{"formula": "hexagonal Hg2La", "sg": "No. 191", "case": "-3% biaxial strain in the (0001) plane", "xc": "r2SCAN meta-GGA", "lowest optical phonon frequency at Γ (imaginary shown as negative) [cm⁻¹]": 43.82}
{"formula": "orthorhombic lead zirconate", "sg": "No. 38", "case": "-1.5% biaxial strain in the (100) plane", "xc": "DFT (PBEsol)", "lowest optical phonon frequency at Γ (imaginary shown as negative) [cm⁻¹]": -90.00}
{"formula": "rhombohedral SbFeNi2O6", "sg": "No. 146", "xc": "PET-OMat-S (machine-learned potential)", "lowest optical phonon frequency at Γ (imaginary shown as negative) [cm⁻¹]": 156.3}
{"formula": "chalcopyrite copper gallium diselenide", "case": "at 6 GPa", "xc": "SevenNet-l3i5 (machine-learned potential)", "lowest optical phonon frequency at Γ (imaginary shown as negative) [cm⁻¹]": 46.89}
{"formula": "Na2Al2SiAs", "sg": "P4mm", "xc": "PET-OMat-S (machine-learned potential)", "lowest optical phonon frequency at Γ (imaginary shown as negative) [cm⁻¹]": 103.8}
{"formula": "Sc2In3YN6", "sg": "Cm", "xc": "PET-OMat-S (machine-learned potential)", "lowest optical phonon frequency at Γ (imaginary shown as negative) [cm⁻¹]": 97.30}
{"formula": "orthorhombic ordered Cd0.5Zn0.5S", "sg": "No. 26", "xc": "DFT (PBE)", "lowest optical phonon frequency at Γ (imaginary shown as negative) [cm⁻¹]": 45.47}
{"formula": "rhombohedral HgCdSeTe", "sg": "No. 160", "case": "at 3 GPa", "xc": "DFT (PBE)", "lowest optical phonon frequency at Γ (imaginary shown as negative) [cm⁻¹]": 18.52}
{"formula": "trigonal palladium thiophosphate", "sg": "No. 164", "case": "-3% uniaxial strain along [1-100]", "xc": "PBE+D3(BJ)", "lowest optical phonon frequency at Γ (imaginary shown as negative) [cm⁻¹]": 76.53, "orientationally averaged electronic relative permittivity ε_r,∞": 7.359, "directionally averaged long-wavelength refractive index": 2.713}
{"formula": "SnSi4C5", "sg": "P3m1", "case": "-2.4% biaxial strain in the (0001) plane", "xc": "PET-OMat-S (machine-learned potential)", "lowest optical phonon frequency at Γ (imaginary shown as negative) [cm⁻¹]": 72.38}
{"formula": "Cu6S4SeTe", "sg": "P3m1", "xc": "PET-MAD-S 1.6 (machine-learned potential)", "lowest optical phonon frequency at Γ (imaginary shown as negative) [cm⁻¹]": 27.71}
{"formula": "cubic strontium titanate", "case": "+2.4% uniaxial strain along [111], other dimensions held", "xc": "DFT-LDA", "lowest optical phonon frequency at Γ (imaginary shown as negative) [cm⁻¹]": -103.1, "orientationally averaged electronic relative permittivity ε_r,∞": 6.440, "expt.": "unstrained SrTiO3 (perovskite, Pm-3m): electronic permittivity 5.2"}
{"formula": "cubic ordered Ta0.5Nb0.5W", "sg": "No. 216", "xc": "rev-vdW-DF2", "lowest optical phonon frequency at Γ (imaginary shown as negative) [cm⁻¹]": 161.4}
{"formula": "HfZr4S10", "sg": "I4/m", "xc": "SevenNet-0 (machine-learned potential)", "lowest optical phonon frequency at Γ (imaginary shown as negative) [cm⁻¹]": 79.82}
{"formula": "tetragonal SnZrBa2O6", "sg": "No. 123", "xc": "SevenNet-0 (machine-learned potential)", "lowest optical phonon frequency at Γ (imaginary shown as negative) [cm⁻¹]": 77.11}
{"formula": "YSc2N3", "sg": "P-3m1", "xc": "PET-OMAD-S (machine-learned potential)", "lowest optical phonon frequency at Γ (imaginary shown as negative) [cm⁻¹]": 151.9}
{"formula": "hexagonal potassium iodide", "sg": "No. 194", "case": "at 2 GPa", "xc": "PBE+D3(BJ)", "lowest optical phonon frequency at Γ (imaginary shown as negative) [cm⁻¹]": 64.20}
{"formula": "trigonal Ta2VCN2", "sg": "No. 156", "xc": "PET-MAD-S 1.6 (machine-learned potential)", "lowest optical phonon frequency at Γ (imaginary shown as negative) [cm⁻¹]": 111.8}
{"formula": "C15 Laves phase Pd2Ba", "sg": "No. 227", "xc": "DFT (PBE)", "lowest optical phonon frequency at Γ (imaginary shown as negative) [cm⁻¹]": 81.34}
{"formula": "tetragonal Sr2NaSiBr", "sg": "No. 99", "xc": "DFT (PBEsol)", "lowest optical phonon frequency at Γ (imaginary shown as negative) [cm⁻¹]": 37.30}
{"formula": "orthorhombic Ag3Co", "sg": "No. 65", "xc": "SevenNet-0 (machine-learned potential)", "lowest optical phonon frequency at Γ (imaginary shown as negative) [cm⁻¹]": -46.24}
{"formula": "trigonal ordered In0.5Al0.5As", "sg": "No. 164", "xc": "r2SCAN meta-GGA", "remark": "doubtful", "lowest optical phonon frequency at Γ (imaginary shown as negative) [cm⁻¹]": 82.80}
{"formula": "wurtzite lithium bromide", "xc": "DFT (PBEsol)", "lowest optical phonon frequency at Γ (imaginary shown as negative) [cm⁻¹]": 43.13, "orientationally averaged electronic relative permittivity ε_r,∞": 2.845, "directionally averaged long-wavelength refractive index": 1.687, "birefringence (n_e − n_o)": 0.012, "expt.": "LiBr (Fm-3m): electronic permittivity 3.17, refractive index 1.784 (at 589 nm, 298 K)"}
{"formula": "w-boron nitride", "case": "-3% biaxial strain in the (10-10) plane, other dimensions held", "xc": "DFT (PBEsol)", "lowest optical phonon frequency at Γ (imaginary shown as negative) [cm⁻¹]": 468.7}